Computed values

formula; symmetry; system; method; volume [Å³/atom]; measured
La2Au7Sb3; C2/m; no spin; r2SCAN; 23.8; -
PbLu2F8 (lead lutetium fluoride); Cm; -; HSE06; 13.5; -
CsCaP; P4/nmm; -; r2SCAN+rVV10; 34.1; -
rock-salt ZrAs; -; -; PBE; 20.4; ZrAs (P63/mmc): volume = 20.16 Å³/atom (diffraction)
Na2Tl2SI2; I4/mmm; -; r2SCAN+rVV10; 34.8; -
Ni2MnS3 (nickel manganese sulfide); P-3m1; -; r2SCAN+rVV10; 15.5; -
Cs2AgCl4 (cesium silver chloride); P4/mmm; -; r2SCAN+rVV10; 37.1; -
Mg2SiSe4; Pmn21; -; HSEsol; 26.1; -
Cu2BeSiTe4; I-4; -; r2SCAN; 25.0; -
InAlTeO6; P2; -; r2SCAN; 11.0; -
Ca7FeTe8 (calcium iron telluride); P3m1; -; r2SCAN; 32.0; -
ε-MoO3; -; -; r2SCAN; 13.0; MoO3 (Pnma): volume = 12.69 Å³/atom (diffraction)
Cs4Sn3Br12; R-3m; -; r2SCAN+rVV10; 36.7; -
β-NaFeO2; -; -; r2SCAN+rVV10; 13.3; volume = 13.60 Å³/atom (diffraction)
BeF2; Imm2; -; PBE; 20.4; BeF2 (P6222): volume = 12.43 Å³/atom (diffraction)
intermetallic LuYFe3Co; P6_3mc; -; r2SCAN; 16.1; -